InAlWO6 (P-31c), -1.2% (11-20) biaxial strain | r²SCAN (remark: doubtful) | hole conductivity effective mass (directional harmonic mean) 1.687 m_0
Zn2SnSiP4 (I-4) | r²SCAN | unit cell dimension a 5.511 Å | cell parameter along the c axis 10.90 Å | mass density 4.026 g/cm3 | nearest-neighbor distance averaged over all atoms 2.323 Å
Ti4Rh4Bi3As (P-43m) | r²SCAN | calculated min. direct gap 0.908 eV
TiCu3 (Pm-3m) | SCAN (remark: doubtful: the cell isn't fully relaxed) | net spin moment 0.41 Bohr magnetons per atom
NaRuS2 (P-3m1) | r²SCAN | enthalpy of formation -0.76 eV per atom
TiCoNi2 (P4/mmm), lattice fixed to that of TiNi2Pd | r²SCAN | polycrystalline longitudinal sound velocity 5.436 km s⁻¹ | S-wave velocity of the polycrystalline material 3.181 km s⁻¹ | Debye temperature from elastic constants 451.3 K
MgPd5Zn2 (I4/mmm) | HSE | calculated energy band gap 0.00 eV
WAlO4 (Cmmm), +0.75% (001) biaxial strain | r²SCAN-L | DOS within ~0.2 eV of E_F 0.178 states/eV per atom | energy relative to the unstrained structure 1.535 meV/atom | ⟨σ_∥⟩ (tension positive) 3.820 GPa
HfPtSe2Te2 (P-3m1) | DFT-LDA | DOS within ~0.2 eV of E_F 0.219 states/eV per atom
CsRb2MnO4 (I-42m), pressure: 1.5 GPa | GGA-PBEsol | net spin moment 0.25 Bohr magnetons per atom
Cd5Se4Te (R3m) | SevenNet-0 (machine-learned potential) | C44 10.33 GPa | Poisson's ratio (Hill) 0.371 | polycrystalline longitudinal sound velocity 3.266 km s⁻¹ | S-wave velocity of the polycrystalline material 1.479 km s⁻¹ | Debye temperature from elastic constants 157.8 K
HfFe2 (Fd-3m) | r²SCAN-L | net spin moment 1.12 Bohr magnetons per atom; vs measured: net moment 1.12 μB/atom (at 4.2 K)
Ca2ZnSeO6 (R3), on the lattice of Ca2ZnWO6 | GGA-PBEsol | nearest-neighbor distance averaged over all atoms 1.969 Å | mean distance between the selenium site and the 6 closest atoms 1.850 Å
Tl2ZnF4 (I4/mmm), +2% (001) biaxial strain | PET-MAD-S 1.6 (machine-learned potential) | energy relative to the unstrained structure 3.066 meV/atom | ⟨σ_∥⟩ (tension positive) 1.409 GPa
Au2Cr2O7 (C2/m) | PBEsol+DMFT | largest screened d-shell local moment in the paramagnetic phase 0.427 Bohr magnetons | largest unscreened (instantaneous) d-shell local moment 1.785 Bohr magnetons | QP mass enhancement 1.386
TiTa2Mo6 (P-31m) | SevenNet-0 (machine-learned potential) (remark: without LO-TO splitting) | highest phonon wavenumber at q = 0 (without LO–TO splitting) 231 cm⁻¹
K2Al2Se3S (Pm), lattice fixed to that of Rb2Al2Se3S | mBEEF | calculated min. direct gap 3.510 eV
Cr3NbZr2N6 (P3m1) | r²SCAN | calculated energy band gap 0.00 eV
InPTe (C2/m) | r²SCAN+D3(BJ) | mean distance between the tellurium site and the 3 closest atoms 2.840 Å
C10H9N3 (P-1), pressure: 1 GPa | rVV10 (remark: doubtful) | electron band mass 6.15 m_0
Li4Pb2S5O (Cm) | HSE | electron band mass 0.34 m_0
Hf3PtSe8 (P-3m1) | r²SCAN (remark: doubtful: it includes the strain energy of another functional's geometry) | enthalpy of formation -1.28 eV per atom
Cs2AgSbCl6 double perovskite (Fm-3m) | G0W0+BSE | n at 589 nm including e–h interaction 2.247
ScCo2Sn (Pm-3m) | HSE | net spin moment 0.47 Bohr magnetons per atom; vs measured: ScCo2Sn (Fm-3m): saturation moment per atom 0.255 μB (at 4.2 or 5 K)